First-principles data

Heusler MnPd2Sb (space group No. 225) | DFT (PBEsol) | lattice parameter a 6.367 angstrom | density ρ 10.03 g/cm³ | avg. NN distance rNN 2.757 angstrom [experimental value: a = 6.419 Å (L21, 298 K)]
Ge2 O6 Sn1 (space group No. 5), +2.4% biaxial strain in the (001) plane, other dimensions held | TPSS | strain energy 2.146 meV atom⁻¹ | mean in-plane stress σ∥ (positive = tensile) 1.162 GPa
CdZnSnO4 (space group Pmma), +1.5% uniaxial strain along [001] | SevenNet-l3i5 (machine-learned potential) | volume 13.5 Å³ per atom
GaAlP2 (space group R3m), +3.6% biaxial strain in the (0001) plane | DFT (LDA) | strain energy 30.21 meV atom⁻¹ | mean in-plane stress σ∥ (positive = tensile) 6.398 GPa
Ge2 O8 Ta1 Zr1 (space group No. 25) | PBE+D3(BJ) | heat of formation -2.20 eV per atom
niobium(IV) selenide (NbSe2), ultrathin sheet, +1.2% biaxial strain in its plane | WC | electronic DOS in a window of about ±0.2 eV centered on the Fermi energy 0.888 states/eV per atom
platinum zinc oxide Pt3ZnO6 (space group No. 65) | HSE06@PBE | theoretical band gap Eg 1.34 eV
face-centered cubic wolfram | LAK | volume 16.8 Å³ per atom [experimental value: W (Im-3m): volume 15.85 Å³/atom (diffraction)]
RhCo3 intermetallic (space group No. 25) | DFT (PBE) | longest Co–neighbour distance in the first coordination sphere 2.640 angstrom
lithium aluminum diselenide (LiAlSe2) (space group No. 33) | DFT (PBEsol) | electron band mass 0.25 mₑ
CuPt-type In0.5Ga0.5As, -2% biaxial strain in the (0001) plane | DFT (PBEsol) (remark: without LO-TO splitting) | highest Γ-point phonon frequency 250 1/cm
ordered Sn0.25Si0.25Ge0.5 (space group No. 160) | PW91 (remark: doubtful: it includes the strain energy of another functional's geometry) | heat of formation 0.10 eV per atom
LaAs (space group F-43m) | DFT (PBE) | density ρ 4.502 g/cm³ | avg. NN distance rNN 2.948 angstrom | lattice parameter a 6.808 angstrom | shortest La nearest-neighbor distance 2.948 angstrom
lead scandium tin oxide PbSc2SnO6 (space group No. 123) | DFT (PBE) (remark: without LO-TO splitting) | highest Γ-point phonon frequency 678 1/cm
gamma-titanium monohydride (space group No. 131), +1.2% biaxial strain in the (001) plane | DFT (PBEsol) | volume 9.8 Å³ per atom
ordered In2S1.5Se1.5 (space group No. 10) | HSE06@PBE | theoretical band gap Eg 0.86 eV
ordered ScIn0.5Ga0.5O3 (space group No. 187) | SevenNet-0 (machine-learned potential) | minimum optical phonon frequency ω_min at the Γ point (imaginary modes negative) -115.0 1/cm
RhCuAl2 intermetallic (space group No. 99) | LDA (VWN) | theoretical band gap Eg 0.00 eV
Ge2 N4 Sn1 (space group No. 9) | SCAN (remark: doubtful: it includes the strain energy of another functional's geometry) | heat of formation 0.06 eV per atom
rhombohedral potassium metaniobate, +1% biaxial strain in the (0001) plane | DFT (PBEsol) | electron band mass 0.62 mₑ
MgCu2Zn3O6 (space group R3) | DFT (PBE) | density ρ 5.020 g/cm³ | avg. NN distance rNN 1.982 angstrom | lattice parameter a 5.647 angstrom | cell length c 15.93 angstrom | average distance from the Cu site to its 4 nearest neighbors 1.995 angstrom
ordered ZnSn0.5Si0.5O3 (space group No. 146), +2% biaxial strain in the (11-20) plane | HSE06@PBE | theoretical direct gap Eg,dir 3.709 eV
ordered Ge1.5Si1.5N4 (space group No. 174), +3% uniaxial strain along [0001] | PET-OMat-S (machine-learned potential) | volume 11.8 Å³ per atom
ordered Al0.75Ga0.25N (space group No. 221), +2.25% biaxial strain in the (001) plane, other dimensions held | LAK | theoretical band gap Eg 2.46 eV [experimental value: Al0.75Ga0.25N (alloy, wurtzite, P63mc): band gap 5.25 eV (film, 300 K, deep-UV photoluminescence)]
ordered Ta0.4Nb0.6P (space group No. 38) | DFT (PBE) | heat of formation -1.00 eV per atom
In2 Mg1 P1 Sb1 (space group No. 186) | MACE-MPA-0 (machine-learned potential) | second-order elastic constant C44 13.86 GPa | Poisson's ratio (Hill) 0.352 | polycrystalline longitudinal sound velocity 3.559 km s⁻¹ | polycrystalline transverse sound velocity 1.703 km s⁻¹ | θD from the mean sound velocity 190.3 K
hafnium titanium vanadium silicide HfTi2VSi4 (space group No. 25), at 2 GPa | DFT (PBEsol) | volume 14.6 Å³ per atom
H2 O3 Si2 (space group No. 148), +1.2% uniaxial strain along [0001] | rev-vdW-DF2 | volume 12.5 Å³ per atom [experimental value: unstrained H2 O3 Si2 (R-3): volume 12.79 Å³/atom (100 K, diffraction)]
InGaN2 (space group Cm) | PET-MAD-S 1.6 (machine-learned potential) | heat of formation -0.38 eV per atom
C2 Ge1 Pb3 (space group No. 156), at 3 GPa | DFT (LDA) | volume change -4.483 %
ZrMoC2 (space group P4/mmm), +0.75% biaxial strain in the (001) plane | DFT (r2SCAN) | relative change in the (001) interplanar spacing -0.281 %
Pd2Si (space group Fm-3m), +1.5% biaxial strain in the (001) plane | BLYP (remark: without LO-TO splitting) | highest Γ-point phonon frequency 261 1/cm